Computed values

compound; space group; system; measured; functional; remark; result
AlCu₃Ag₃; No. 160; In on the Ag site (InAg) (site 3 of 3), on 1 of 12 sublattice sites; -; BEEF-vdW; -; density of states within about 0.4 eV of the Fermi level 0.288 states/eV per atom
SmOF; R-3m; -; -; HSE; -; net moment 1.67 μB per atom
Al₄FeSc₂Ge₂(001) surface; No. 139; 9.4 Å thick; -; r²SCAN; -; "mean distance to the nearest neighbour 2.581 Å; distance between the film's outermost nuclei 6.607 Å; shortest distance between two atoms 2.376 Å"
Al₅Ru₆Mo(001) surface; No. 71; 6.3 Å thick; -; HISS; doubtful: it includes the strain energy of another functional's geometry; surface energy 2.58 J/m²
RuAl2; Fddd; Mn substituting for Ru, 1 in 16; -; MACE-MPA-0+D3(BJ) (machine-learned potential); -; substitution energy 1.28 eV
PbSnTe2; -; (11-20) film, about 9 Å thick ({110} on the underlying cubic axes), with S for the outermost Te; -; HISS; -; calculated band gap 1.28 eV
TiLi₂K₂Se₄; No. 21; -; -; HSE; -; median energy of the optical transitions 6.527 eV
Cd3ZnS2Te2; P3m1; -; -; r²SCAN; -; calculated band gap 0.55 eV
MnBa₂Si₃; No. 69; -; -; r2SCAN+rVV10; -; volume 26.3 Å³ per atom
ZnCo₂Hf₂; -; (010)-cut slab, ~10 Å thick, indexed on the ordered crystal's axes, outermost Co replaced by Ni; -; GGA-PBEsol; -; density of states within about 0.2 eV of the Fermi level 0.787 states/eV per atom
Mg₃GeSi₄N₈; No. 5; neutral Mg on the Si site (MgSi) (site 2 of 3), 32-atom supercell; -; B1WC; -; "calculated widest gap near the Fermi level 1.747 eV; calculated gap between filled and empty levels 1.747 eV"
Ga₂Al₂PSb₃; No. 38; -; -; GGA-PBEsol; -; volume 26.6 Å³ per atom
Hf₅Se₄; No. 87; I on the Se site (ISe), on 1 of 12 sublattice sites; -; GGA-PBEsol; -; density of states within about 0.4 eV of the Fermi level 0.465 states/eV per atom
GaTi₃O(110) surface; No. 63; 11.8 Å thick; -; r²SCAN; -; "mean distance to the nearest neighbour 2.163 Å; distance between the film's outermost nuclei 10.70 Å; shortest distance between two atoms 1.949 Å"
GaAgTeSe; No. 24; -; -; r²SCAN; -; "density 5.779 g/cm³; mean distance to the nearest neighbour 2.551 Å; lattice constant a 5.832 Å; lattice constant b 5.862 Å; lattice constant c 12.91 Å; mean distance from Te to its 4 nearest neighbours 2.708 Å"
YPt2Pd3; R-3m; (0001) surface, 7.0 Å film; -; vdW-DF3-opt1; -; work function 4.48 eV
WU₃N₈; No. 221; -; -; HISS; -; calculated band gap 1.69 eV
YLaPS; No. 160; neutral Y interstitial (Yᵢ), 52-atom supercell; -; OFR2; -; density of states within about 0.4 eV of the Fermi level 0.405 states/eV per atom
ordered HgSe₀.₅Te₀.₅(100) surface; No. 31; 13.4 Å thick; -; r²SCAN; -; ionization potential 5.24 eV
K₃SiTe₃; No. 12; neutral Te monovacancy (VTe) (7-fold site), 28-atom supercell; -; GGA-PBEsol; -; "calculated widest gap near the Fermi level 1.492 eV; calculated gap between filled and empty levels 1.492 eV"
ordered Ta₂W₂.₅Mo₀.₅; No. 123; -; -; EAM (force field); -; volume 16.6 Å³ per atom
Ti₃ZrLu₄O₁₄; No. 166; -; -; GGA-PBEsol; -; energy of formation -3.38 eV per atom
TaLaBa₂O₆; No. 12; -; -; HSE; -; "calculated widest gap near the Fermi level 5.135 eV; calculated gap between filled and empty levels 5.135 eV"
Ga₂In₃AlTe₆; No. 8; -; -; GGA-PBEsol; -; volume 26.8 Å³ per atom
Al₂C; No. 194; Zn on the Al site (ZnAl), on 1 of 36 sublattice sites; -; HSE; -; substitution energy 1.55 eV
Sc₆Te₃SeS₂(010) surface; No. 12; 5.8 Å thick; -; v2-sregTM; -; work function 3.23 eV
ThLi₂Rb₂O₄; No. 12; -; -; HSE; -; "calculated widest gap near the Fermi level 4.990 eV; calculated gap between filled and empty levels 4.990 eV"
Pd₄Pt₃Hf; No. 12; Ti on the Hf site (TiHf), on 1 of 4 sublattice sites; -; r2SCAN+rVV10; doubtful: it includes the strain energy of another functional's geometry; substitution energy 0.85 eV
Mg8Bi; I4/mmm; (100) surface, 14.6 Å film; -; LDA; doubtful: it includes the strain energy of another functional's geometry; surface energy 0.76 J/m²
Pb₂AlTi₅(101) surface; No. 140; 6.9 Å thick; -; HSE; doubtful: it includes the strain energy of another functional's geometry; surface energy 1.62 J/m²
GaInCa₂N₂; No. 99; neutral H interstitial defect (Hᵢ), 24-atom supercell; -; LDA; doubtful; density of states within about 0.4 eV of the Fermi level 0.104 states/eV per atom
beta-HgS; -; -; HgS (F-43m): optical gap = 0.54 eV (film, absorption edge from transmission and reflection); HSE; doubtful: differences from other cells or methods may come from unequal k-meshes, smearings or other settings; "calculated widest gap near the Fermi level 0.444 eV; calculated gap between filled and empty levels 0.444 eV"